DFT results

crystal; space group; measured; theory; result
BaGaIO6; P312, no. 149; -; hybrid DFT (HSE06); "calculated least direct gap 4.68 eV; calculated band gap with spin-orbit coupling 4.59 eV; density 5.34 g/cm³; energy above competing phases -49 meV/atom"
FeB2; Pnma; -; DFT-PBEsol; calculated least direct gap 0.63 eV
Gd3Ga5O12; Ia-3d; band gap = 5.66 eV (single crystal, spectroscopic ellipsometry and transmittance); hybrid DFT (HSE06); calculated least direct gap 5.17 eV
CuMg2InS4; I-42m, no. 121; -; HSE06+D3; "calculated least direct gap 2.61 eV; density 3.47 g/cm³; energy above competing phases 66 meV/atom"
EuGd2S4; I-42d; -; hybrid DFT (HSE06); calculated least direct gap 1.63 eV
Sr3InP3; Pnma, no. 62; -; hybrid DFT (HSE06); calculated least direct gap 1.45 eV
Ca3AlAs3; Pnma; -; hybrid DFT (HSE06); calculated least direct gap 1.35 eV
In3AlP4; P-43m; In3AlP4 (alloy, P63mc): band gap = 2.05 eV (nanostructure, 300 K, cathodoluminescence); HSEsol; "calculated least direct gap 2.08 eV; calculated band gap with spin-orbit coupling 2.04 eV; density 4.34 g/cm³; energy above competing phases 9 meV/atom"
K2LiVO4; C2/m, no. 12; -; hybrid DFT (HSE06); calculated least direct gap 5.70 eV
10H-zinc sulphide; -; ZnS (zincblende, F-43m): band gap = 3.7 eV (300 K); hybrid DFT (HSE06); calculated least direct gap 3.39 eV
zircon-type lutetium arsenate; -; -; hybrid DFT (HSE06); calculated least direct gap 5.98 eV
Sr3MoO6; R-3, no. 148; -; hybrid DFT (HSE06); "calculated least direct gap 4.01 eV; density 4.77 g/cm³; energy above competing phases 7 meV/atom"
AuInO2; P6_3/mmc, no. 194; -; hybrid DFT (HSE06); calculated least direct gap 2.47 eV
manganese(II) orthosilicate (Mn2SiO4); R-3, no. 148; -; hybrid DFT (HSE06); calculated least direct gap 4.02 eV
CaLa2TiO6; P2_1/c, no. 14; -; hybrid DFT (HSE06); "calculated least direct gap 5.10 eV; density 5.67 g/cm³; energy above competing phases 23 meV/atom"
stannum indium sulfide (In4SnS8); R3m, no. 160; In4SnS8 (Fd-3m): band gap = 2.0 eV (approximate); hybrid DFT (HSE06); calculated least direct gap 1.37 eV